- PrMnO4 (P2_1/c, no. 14): r²SCAN+rVV10 mean atomic volume 13.2 A^3/atom
- FePt8Ga7Sn8 (F-43m, no. 216): r²SCAN mean atomic volume 19.9 A^3/atom
- Ti3W2Re3 (Immm, no. 71): r²SCAN, harmonic r2SCAN-calculated lowest optical vibrational frequency at Γ (minus sign for imaginary modes) 103 cm^-1, r2SCAN maximum zone-center phonon frequency without the nonanalytic correction 312 cm^-1, ω_min at cell-doubling q-points (r2SCAN, negative if imaginary) 48 cm^-1, largest-magnitude imaginary frequency in the r2SCAN phonon spectrum (shown as negative, 0 if none) 0 cm^-1, max. phonon freq. (r2SCAN) 343 cm^-1, r2SCAN phonon frequency averaged over all modes 200 cm^-1
- Pb2Bi2Po5 (P-3m1, no. 164): r²SCAN+rVV10 mean atomic volume 36.7 A^3/atom
- Nb3Be2B2 (Immm, no. 71): r²SCAN equilibrium crystal shape (ECS) elongation 1.02, ECS flatness 1.05, area fraction of the dominant facet family in the Wulff shape 36 %, ⟨γ⟩_Wulff 3.216 J/m2, formation energy E_f of 5 nm NPs -0.324 eV atom⁻¹, Wadell sphericity of the Wulff polyhedron 0.95
- Ag3Ge5P6 (I-43m), Pd on Ag's site: the study of a defect in DD-RSH-CAM (with r²SCAN+rVV10's lattice and size correction) DD-RSH-CAM acceptor ionisation energy of the defect, measured from the valence band edge 0.26 eV, distance of the deepest charge transition level from the closer band edge, calculated with DD-RSH-CAM 0.26 eV
- LaMg9Pd3 (C2/m), interstitial H: r²SCAN ΔM_tot of the cell on adding one H atom 0.00 μB
- Ti13O22 (100) (Cmce, no. 64): r²SCAN surface formation energy 1.06 J/m2
- Sr2(O2)F2 (C2/m, no. 12): derived from HSE06, and from the study of doping limits (r²SCAN, against HSE06's band edges) energy difference between the n-type and p-type doping limits 1.54 eV
- Sc3MoN4 (100) (I-43m, no. 217): r²SCAN+rVV10 ionization energy 2.93 eV
- TiWC2 (R-3m): r²SCAN theoretical density 10.42 g cm⁻³, decomposition energy ΔE_d (compound minus competing phases) 110 meV per atom, cohesive energy (E_coh) 7.47 eV atom⁻¹, N(E_F) 0.29 per eV per atom
- ZnBeGe2N4 (Pc, no. 7): r²SCAN ΔH_f -0.53 eV atom⁻¹
- Gd2HfO5 (Cmcm, no. 63), element: Cu: the filling of voids (a learned potential's choice of filling) moles of Cu atoms taken up per mole of host formula units 1
- Al31BN32 (P-43m), (110) surface: r²SCAN surface formation energy 2.40 J/m2
- Tm2TiO5 (Pnma), O vacancy: the study of a defect in DD-RSH-CAM (with r²SCAN's lattice and size correction) (remark: 4f levels left out) distance of the deepest charge transition level from the closer band edge, calculated with DD-RSH-CAM 2.43 eV
- CaLaPd4Si4 (P4/mmm, no. 123): r²SCAN ΔH_f -0.88 eV atom⁻¹
- In4Se5S (C2/m, no. 12): HSE computed E_g^dir 0.52 eV
- Li3BaAg (P2_1/m, no. 11), compare: mixture: GGA-PBEsol GGA-PBEsol bandgap E_g 0.00 eV
- Al2GeTe (110) (I-42d, no. 122): the study of adsorption in HSE06+D4 (starting from r²SCAN+rVV10's structures) adsorption energy E_ads of CO calculated using HSE06 with the D4 dispersion correction -0.64 eV
- Cd3Zn2TeSe4 (Imm2, no. 44): r²SCAN with spin-orbit coupling r²SCAN band gap including spin–orbit coupling 0.80 eV
- potassium hexachlorotantalate(V) (R-3, no. 148): HSE computed band gap 3.93 eV
- CuHg2AlTe4 (Pmn2_1, no. 31): r²SCAN energy cost of the most favourable interchange of two atoms of different species 0.13 eV
- Be2Sn2AsP3 (11-1) (C2, no. 5): r²SCAN+rVV10 surface formation energy 1.09 J/m2
- BaAg2In2 (201) (Pnma, no. 62): r²SCAN surface formation energy 0.71 J/m2
- In3GaSb4 (110) (P-43m, no. 215): HSE06, as a correction to r²SCAN+rVV10 IP (HSE06) 4.79 eV, depth of the HSE06 conduction band edge below the vacuum level at the most stable surface 4.14 eV
- Sr4CoTaO8 (Cmmm, no. 65): r²SCAN bulk modulus B 142 GPa
- WGe2 (P6222): r²SCAN magnetic moment 0.00 μB/atom
- CsK(ClO4)2 (R-3m, no. 166): an optimally tuned hybrid (PBE-based) SR exact-exchange weight from optimal tuning 45.8 %, spread Ω of the Wannier function used in the optimal tuning 2.62 Å²
- Mg2RhIn5 (021) (Cmcm, no. 63): r²SCAN surface formation energy 0.63 J/m2
- Rb3V5O14 (P31m, no. 157): G0W0 with spin-orbit coupling computed band gap 3.73 eV
- Ca3AsN (Pnma): r²SCAN mean atomic volume 21.3 A^3/atom; vs lab value: volume 21.45 Å³/atom (diffraction)
- CdAl4As4Se (I-4): HSE06+D3 mean atomic volume 23.0 A^3/atom